Computed values

AgCuAl in P3m1, ε_[0001] = +1.2%, uniaxial
functional: EAM (force field)
volume: 15.4 Å³/atom

ordered GeS0.5Se0.5, two-dimensional structure, strained -1% along both in-plane axes
functional: GGA-PBE
remark: doubtful
electron affinity (EA): 3.26 eV

Li3N in P6/mmm, under biaxial strain of +2% in the (0001) plane, other dimensions fixed
functional: GGA-PBE
remark: without LO-TO splitting
top zone-centre optical mode: 669 cm-1

Sr2TiPbO6 in P4/mmm
functional: GGA-PBEsol
remark: without LO-TO splitting
top zone-centre optical mode: 755 cm-1

Cs2O in R-3m, -3% biaxial strain in the (0001) plane
functional: LDA
volume: 28.7 Å³/atom
experiment: unstrained Cs2O (R-3m): volume = 33.10 Å³/atom (diffraction)

zinc-blende BeSe in F-43m, -3.6% uniaxial strain along [111]
functional: GGA-PBEsol
theoretical minimum direct energy gap: 4.042 eV
experiment: unstrained BeSe (zincblende, F-43m): smallest direct gap = 5.5 eV (direct gap at zone centre)

ordered GaAs0.25Sb0.75 in Cm, at 0.5 GPa
functional: MACE-MPA-0 (machine-learned potential)
volume: 28.0 Å³/atom

InGaAl4N6 in Cm
functional: MACE-MPA-0 (machine-learned potential)
volume: 11.6 Å³/atom

BeZnSeTe in Pmm2, +2.4% (100) biaxial strain
functional: PBE+D3(BJ)
strain energy E_s: 5.041 meV atom⁻¹
half-trace of the in-plane stress tensor (compression negative): 1.491 GPa

Os4Hg3Si3 in C2/m
functional: optB86b-vdW
remark: doubtful: it includes the strain energy of another functional's geometry
heat of formation: 0.22 eV/atom

MgGa2GeN4 in Pmm2
functional: GGA-PBEsol
remark: without LO-TO splitting
top zone-centre optical mode: 755 cm-1

Ca3Ga2N4 in C2/c
functional: GGA-PBE
average electron effective mass: 0.24 m_e

CoNiGeSi in Pmm2, under biaxial strain of -3% in the (100) plane, other dimensions fixed
functional: r²SCAN
remark: doubtful: the average over energy may be far from the value at the Fermi level itself, and can even change the other way
near-Fermi-level density of states (DOS, window half-width ≈ 0.2 eV): 0.483 states/eV per atom

MnFe2Pt4Ni5 in P4mm, ε_[001] = +3%, uniaxial
functional: GGA-PBE
near-Fermi-level density of states (DOS, window half-width ≈ 0.4 eV): 0.845 states/eV per atom
electron spin polarization in an energy window around E_F: -34.57 %
largest local magnetic moment (spin contribution): 3.388 μ_B

PdAgAuIn in P3m1
functional: optB86b-vdW
near-Fermi-level density of states (DOS, window half-width ≈ 0.2 eV): 0.340 states/eV per atom
average Fermi velocity: 8.867 10⁵ m/s

LiAg3Cl4 in C2/m, +3% (001) biaxial strain
functional: GGA-PBEsol
average electron effective mass: 0.30 m_e

HfGeSi2O8 in Pmmm, +3.6% uniaxial strain along [100]
functional: GGA-PBEsol
theoretical band gap E_g: 1.53 eV

face-centered cubic Ag, at 4 GPa
functional: GGA-PBEsol
volume: 16.1 Å³/atom
experiment: Ag (Fm-3m) at ambient pressure: volume = 17.06 Å³/atom (diffraction)

MnI2 in C2/m, -1.6% uniaxial strain along [010]
functional: GGA-PBE
net magnetization: 0.00 Bohr magnetons per atom

ordered AlAs0.5Sb0.5 in Pmn21, ε_[010] = -3%, uniaxial
functional: PBE+D3(BJ)
theoretical minimum direct energy gap: 0.980 eV

ScMn6Sn6 in P6/mmm
functional: LDA
net magnetization: 0.95 Bohr magnetons per atom

ZrTe in P-6m2, -0.75% biaxial strain in the (0001) plane
functional: LDA
remark: doubtful
near-Fermi-level density of states (DOS, window half-width ≈ 0.2 eV): 0.133 states/eV per atom

ordered Sn0.5Ge0.5O2 in Cmmm, +1% (001) biaxial strain
functional: PBE0@PBE
theoretical minimum direct energy gap: 3.376 eV

ordered PbSe0.5Te0.5 in R-3m
functional: GGA-PBE
remark: doubtful
hole effective mass (harmonic mean over directions): 0.140 m_e

ordered Zr0.25Ti0.75O2 in P-4m2
functional: PET-OMAD-S (machine-learned potential)
volume: 12.0 Å³/atom

CdBiS2Cl in Pnma
functional: GGA-PBE
volume: 24.8 Å³/atom
experiment: volume = 23.76 Å³/atom (293 K, diffraction)

V2IrNiSi2 in R3m, keeping the V2CoNiSi2 lattice
functional: SCAN
near-Fermi-level density of states (DOS, window half-width ≈ 0.2 eV): 0.579 states/eV per atom
electron spin polarization in an energy window around E_F: 95.52 %
largest local magnetic moment (spin contribution): 0.907 μ_B

Bi2O2S in I4/mmm
functional: GGA-PBE
theoretical band gap E_g: 0.81 eV

ordered In0.8Al0.2Sb in Cm
functional: PET-OMat-S (machine-learned potential)
heat of formation: -0.11 eV/atom

As4S3Se3, sheet, -1% biaxial strain in its plane
functional: GLLB-SC
theoretical band gap E_g: 1.71 eV

AuCr2GaO4 in C2/m, +2% (001) biaxial strain
functional: GGA-PBEsol
remark: not the ground state
volume: 11.7 Å³/atom

ScWC2 in P63/mmc
functional: PET-OMat-S (machine-learned potential)
bulk modulus: 232 GPa